First-principles data

h-tungsten(VI) oxide (P6/mmm), neutral V_W defect, 24-site supercell / DFT (PBE) (remark: doubtful: the moment doesn't fit the electron count, so bands are partly filled on this k-mesh) / calculated HOMO-LUMO gap: 0.000 eV
Hf₂SSe₂Te (Pm), two-dimensional (2D) nanosheet, 1 monolayer / rev-vdW-DF2 (remark: doubtful: it includes the strain energy of another functional's geometry) / E_form: -1.27 eV atom⁻¹
KAgO (I4/mmm) / DFT (PBEsol) / calculated density: 4.185 g/cm3 / avg. NN distance r_NN: 2.244 angstrom / a: 9.753 angstrom / lattice constant c: 5.437 angstrom / average distance between K and its 4 nearest neighbours: 2.695 angstrom; vs observed: a = 9.925, c = 5.458 Å; KAgO (tetragonal, I-4): density 4.01 g/cm³ (directly measured density)
niobium diselenide (P6₃/mmc), two-dimensional (2D) nanosheet, 1 monolayer / DFT-LDA / density of states N(E) averaged over approximately E_F ± 0.2 eV: 0.867 states/eV per atom
Mg3ZnTeSe3 (Imma) / HSEsol / calculated VBM–CBM gap: 1.25 eV
RbCl (Pm-3m) / MACE-MPA-0 (machine-learned potential) / atomic volume: 31.7 Å³/atom; vs observed: RbCl (Fm-3m): volume 35.63 Å³/atom (diffraction)
NbWSi4 (Cmmm), (010) surface, 12.1 Å film / SevenNet-0 (machine-learned potential) / E_surf: 1.23 J/m^2
SnSi₂CGe₂ (P3m1), neutral Sn_Ge defect (next to 4 Si), pure-element reservoirs, 24-atom supercell / DFT-LDA (remark: doubtful: it includes the strain energy of another functional's geometry) / ΔE_f: 0.70 eV
Pt₃TeSSe₄, two-dimensional (2D) nanosheet / WC (remark: doubtful) / electron affinity (EA): 4.59 eV
PbWS4 (I41/a), (001) surface, 3.9 Å film / DFT (PBEsol) / valence band maximum below the vacuum level: 5.96 eV
zinc telluride (Imm2), neutral V_Te defect, 32-atom supercell at -3% equibiaxial strain parallel to (110), Te-rich growth conditions / DFT (PBE) / ΔE_f: 2.70 eV
palladium(001) surface, 3.9 Å thick film / DFT (PBEsol) / avg. NN distance r_NN: 2.691 angstrom / separation of the film's two opposite outermost atomic planes: 1.869 angstrom / minimum atomic pair distance r_min: 2.691 angstrom
ScCu₂ (I4/mmm), Li_Cu defect, substitution level 1/18 / DFT (PBE) / energy of substitution: 0.51 eV
TiCuAl₄ (I4/mmm), Au_Cu defect, substitution level 1/4 / DFT (PBEsol) (remark: doubtful) / density of states N(E) averaged over approximately E_F ± 0.4 eV: 0.704 states/eV per atom
InBAsBi (R3m), (11-20) surface, 8.3 Å film / PET-OMat-S (machine-learned potential) / E_surf: 0.37 J/m^2
HfSeTe (P3m1), two-dimensional (2D) nanosheet, 2L / r²SCAN+D3(BJ) / valence band maximum below the vacuum level: 4.92 eV